DFT results

According to r2SCAN meta-GGA, Ca2 Mn1 O6 Tc1 in P21/c, monoclinic has a ΔE_f of -2.52 eV per atom.
At the r2SCAN+rVV10 level, Cu3 I6 Sb1 in P31m, trigonal shows a ΔE_f of -0.23 eV per atom.
According to r2SCAN+U, Fe1 H1 O4 Ti1 in Pc, monoclinic has a ΔE_f of -2.23 eV per atom.
According to GGA-PBE, Ga1 Mo4 S8 in R3m, rhombohedral has a ΔE_f of -0.79 eV per atom.
According to GGA-PBE, MgZn(TeO3)2 in R3 has a ΔE_f of -1.43 eV per atom.
According to r2SCAN meta-GGA, Er3 Re1 Si2 in P63/mcm, hexagonal has a ΔE_f of -0.40 eV per atom.
At the r2SCAN+U level, Bi4CuCoO8 in P-4 shows a ΔE_f of -1.22 eV per atom.
At the r2SCAN meta-GGA level, Bi1 F6 Li3 in P21/m, monoclinic shows a ΔE_f of -2.88 eV per atom.
According to r2SCAN+rVV10, F6 Na1 Ni2 Rb1 in Amm2, orthorhombic has a ΔE_f of -2.60 eV per atom.
According to r2SCAN meta-GGA, Pb2 Rh1 in Cmce, orthorhombic has a ΔE_f of -0.12 eV per atom.
At the r2SCAN+rVV10 level, As2 La1 Li3 in P-3m1, trigonal shows a ΔE_f of -1.18 eV per atom.
According to HSE06 hybrid DFT, F6 Li1 Lu1 Tl2 in R-3m, rhombohedral has a ΔE_f of -3.00 eV per atom.
According to GGA-PBE, NaOCN in P213 has a ΔE_f of -0.89 eV per atom.
At the r2SCAN meta-GGA level, HfTa4C4N in I4/m shows a ΔE_f of -0.91 eV per atom.
At the GGA-PBE level, B3 Os1 Ta3 in Cmcm, orthorhombic shows a ΔE_f of -0.66 eV per atom.
According to GGA-PBE, Co2FeGa in Fm-3m has a ΔE_f of -0.22 eV per atom. When it is measured, the formation enthalpy is -103.2 kJ/mol (powder, 298 K, high-temperature direct synthesis calorimetry).
At the r2SCAN meta-GGA level, NbRe2B6 in Cmcm shows a ΔE_f of -0.41 eV per atom.
At the GGA-PBE level, Cu1 Sc4 Te2 in I4/mcm, tetragonal shows a ΔE_f of -0.68 eV per atom.
At the r2SCAN meta-GGA level, LiTiCu4 in F-43m shows a ΔE_f of 0.01 eV per atom.
At the r2SCAN+U level, double perovskite Ca2CoWO6 shows a ΔE_f of -2.63 eV per atom.
According to r2SCAN meta-GGA, Ge3 La1 Ru4 W1 in P4/mmm, tetragonal has a ΔE_f of -0.45 eV per atom.
At the GGA-PBE level, O2 Pd1 in Pnma, orthorhombic shows a ΔE_f of -0.34 eV per atom.
At the HSE06 hybrid DFT level, Ag1 F2 in Pbca, orthorhombic shows a ΔE_f of -1.17 eV per atom. As measured, it has a formation enthalpy of -354 kJ/mol (298.15 K).
According to r2SCAN meta-GGA, TlInS2-III has a ΔE_f of -0.70 eV per atom.